Task: estimate the PBEsol result for L12 TaCo3 (Pm-3m).
Answer: bulk modulus K 273 GPa

Task: estimate the PBEsol result for rock-salt SrS (under uniaxial strain of +1.2% in the [111] direction).
Answer: a-axis lattice constant 5.987 Å, density 3.705 g/cm³, average nearest-neighbor distance 2.993 Å, shortest S–neighbor distance in the first coordination shell 2.993 Å, d_max from S to its first coordination shell 2.993 Å and average transverse strain -0.340 %
When unstrained SrS (NaCl type, Fm-3m) is measured, the density is 3.7 g/cm³. When unstrained SrS (cubic, Fm-3m) is measured, a = 6.02 Å.

Q: What does WC give for GeP3 (R-3m) (on the lattice of SnP3)?
A: The N(E) within ~0.2 eV of E_F is 0.251 states/eV per atom.

Q: What does PBEsol give for CsCl-type YAg?
A: The atomic volume is 23.0 Å^3/atom.
When it is measured, the volume is 23.70 Å³/atom (diffraction).

Task: estimate the r2SCAN+rVV10 result for ordered In0.5Al0.5N (R3m, no. 160) (-3% isotropic strain within the (0001) plane).
Answer: harmonic average of the effective mass of holes over crystal directions 0.421 mₑ

Task: estimate the PET-MAD-S 1.6 (machine-learned potential) result for CuPt-ordered In0.5Al0.5P (R3m, no. 160).
Answer: lattice thermal conductivity (κ_xx + κ_yy + κ_zz)/3 at 300 K 36.69 W m-1 K-1, basal-plane (⊥ c) lattice thermal conductivity at T = 300 K 41.42 W m-1 K-1, lattice thermal conductivity parallel to c (300 K) 27.23 W m-1 K-1 and isotopically pure lattice thermal conductivity κ_pure at 300 K, averaged over x, y and z 36.83 W m-1 K-1

Q: What does LDA give for cristobalite-type BAsO4?
A: The calculated bandgap energy is 4.72 eV.

Q: What does PBEsol give for ordered Sc0.5Ga0.5N (R-3m, no. 166)?
A: The Voigt–Reuss–Hill shear modulus is 106.1 GPa, the polycrystalline Young's modulus (Hill) is 274.2 GPa, the elastic constant C11 is 430.0 GPa, the elastic constant C12 is 137.5 GPa and the elastic constant C13 is 103.7 GPa.